DFT results

Crystal  Symmetry  Case  Method  Remark  Result  measured
DyZrPd6  P4/mmm  -  r²SCAN  -  ρ 11.23 g/cm3; energy relative to the most stable decomposition products -5 meV per atom; Fermi-level density of states 0.18 per eV per atom  -
tantalum tungsten sulfide TaWS4  Pm  metal: Li  r2SCAN+rVV10  -  reduction limit V_red (vs. Li) 2.59 V; specific capacity for the first step of reduction by lithium 18 mAh/g  -
hafnium titanium nitride HfTiN2  P4/mmm  (110)-oriented surface  r²SCAN  -  specific surface energy 1.6 J m-2  -
LaTeCl  Pnma  -  r2SCAN+rVV10  -  bulk modulus 62 GPa  -
BiOS  Cmce  -  optB86b-vdW  -  net spin moment 0.0 μB per atom  -
monoclinic Dy2O3  -  S_i  r²SCAN  4f moments left out  effective volume of one added sulfur atom 21.7 Å^3; net cell magnetic moment change ΔM for one added S atom 0.00 μ_B  -
silver cadmium aluminum telluride AgCdAlTe3  Cc  (111)-oriented surface  r2SCAN+rVV10  -  specific surface energy 0.5 J m-2  -
(011)-oriented intermetallic Y2ZrCo2 surface  Immm  -  r²SCAN  -  work function φ 3.3 eV  -
cubic perovskite PbHfO3  -  -  an optimally tuned hybrid with spin-orbit coupling  -  computed band gap Eg 3.3 eV  PbHfO3 (perovskite, Pbam): band gap 3.4 eV (optical measurement)
(10-10)-oriented intermetallic ScNi5 surface  P6/mmm  -  RPBE  -  Ead of O using RPBE -1.754 eV  -
terbium copper sulfide Tb4CuS3  R-3m  -  r²SCAN  -  ΔHf -1.8 eV/atom  -
NaZnF3  Pnma  (010) surface  r2SCAN+rVV10  from the mean of two faces 0.9 eV apart; about 0.6 eV more on a face of like energy  semilocal EA 2.36 eV; ionization potential (semilocal DFT) 6.99 eV  -
Pr2PdO4  Cmce  -  HSE06  4f levels left out  computed direct gap Eg^dir 1.53 eV  -
sodium lutetium sulfide NaLuS2  R-3m  -  HSE06  -  computed band gap Eg 3.3 eV  -
intermetallic UCu5In  Pnma  -  r²SCAN  -  ρ 10.30 g/cm3; energy relative to the most stable decomposition products -28 meV per atom; cohesive energy 3.99 eV/atom; Fermi-level density of states 0.66 per eV per atom  -
zirconium copper oxide Zr4CuO2  R-3m  -  r²SCAN  -  ΔHf -1.5 eV/atom  -
ScFeAl  Amm2  -  r²SCAN  35% if the elements aren't told apart  percentage of total facet area from the dominant form in the equilibrium morphology 25 %  -
platinum bismuth selenide Pt3Bi2Se2  C2/m  -  r²SCAN  -  ρ 11.93 g/cm3; energy relative to the most stable decomposition products 26 meV per atom; cohesive energy 4.14 eV/atom; Fermi-level density of states 0.27 per eV per atom  -
Bi3Nb12WO36  P1  (100) surface  r²SCAN  perhaps lowered by a distortion  specific surface energy 0.8 J m-2  -
CuIn3P2Te2  P-4m2  -  r2SCAN with spin-orbit coupling  -  Rashba character of the spin texture around the conduction band minimum in r²SCAN 0.00 %; ΔE_valley (VBM, r2SCAN) 0.000 meV  -
orthorhombic NiGe  Pnma  -  r²SCAN  -  cell volume per atom 13 Å^3/atom  volume 13.40 Å³/atom (diffraction)
Fe3PdSb8  P2/m  (110) surface  PET-MAD, on structures that it relaxed and DFT didn't  on (110), next to Fe  energy barrier for dissociating gaseous H2O on the surface from a machine learning force field (MLFF), with structures optimised by the same model 0.72 eV; dissociation barrier of adsorbed H2O (MLIP, on MLIP-relaxed structures) 1.20 eV; transition-state energy for H2O dissociation (MLIP energies and geometries) 0.723 eV  -
intermetallic LaCu4Ag  Cmmm  -  r²SCAN  -  net spin moment 0.0 μB per atom  -
intermetallic SrLa3Pt8  R3m  -  r²SCAN  -  ρ 14.34 g/cm3; energy relative to the most stable decomposition products 2 meV per atom; cohesive energy 6.03 eV/atom; Fermi-level density of states 0.52 per eV per atom  -